columbite CaNb$_2$O$_6$ | MS2 | mean atomic volume 12.6 Å^3/atom; vs experimental value: volume 12.41 Å³/atom (diffraction)
β-GeS2 in P21/c | r2SCAN+rVV10 | mean atomic volume 25.8 Å^3/atom; vs experimental value: volume 25.78 Å³/atom (diffraction)
alpha-CaF$_2$ | revPBE+D3 | G$_{iso}$ 37.6 GPa | effective isotropic Young modulus Y 96.7 GPa | ν (polycrystalline) 0.287 | second-order elastic constant C$_{11}$ 152 GPa | second-order elastic constant C$_{12}$ 37.5 GPa | second-order elastic constant C$_{13}$ 37.5 GPa; vs experimental value: shear modulus 42.4 GPa (fluorite, 298 K, isotropic average), Young's modulus 103 GPa, Poisson's ratio 0.29 (fluorite), C11 164.4 GPa (single crystal, 293 K, ultrasonic), C12 43.98 GPa (single crystal, 298 K)
KAg2SbS4 in I-42m | r2SCAN0 | mean atomic volume 25.4 Å^3/atom; vs experimental value: volume 25.01 Å³/atom (diffraction)
phenacite-type Li$_2$WO$_4$ | r2SCAN | calculated minimum direct energy gap 5.67 eV
rhombohedral Sb$_2$Te$_3$ in R-3m | HSE06 | frequency of the highest optical mode at Γ with LO–TO splitting 178 cm-1
In4 Te3 in Pnnm | r2SCAN0 | calculated minimum direct energy gap 1.47 eV; vs experimental value: band gap 0.48 eV
Cd1 Ge2 Na2 S6 in Cc | B3LYP | unit-cell edge length a 7.597 Å | lattice parameter b 12.941 Å | cell length c 11.980 Å | unit cell parameter beta 99.90 deg
Ca2 Mg1 O7 Si2 in P-42$_1$m | r2SCAN+D4 | enthalpy of formation -3.26 eV/atom; vs experimental value: formation enthalpy -3877.2 kJ/mol (akermanite, 298 K)
jeppeite (K2Ti6O13) in C2/m | optB88-vdW | unit-cell edge length a 15.632 Å | lattice parameter b 3.800 Å | cell length c 9.184 Å | unit cell parameter beta 99.74 deg
cubic perovskite CsCaCl$_3$ | BLYP | enthalpy of formation -2.40 eV/atom
H1 Pd1 in Fm-3m | vdW-DF3-opt2 | mean atomic volume 8.7 Å^3/atom; vs experimental value: volume 8.12 Å³/atom (diffraction)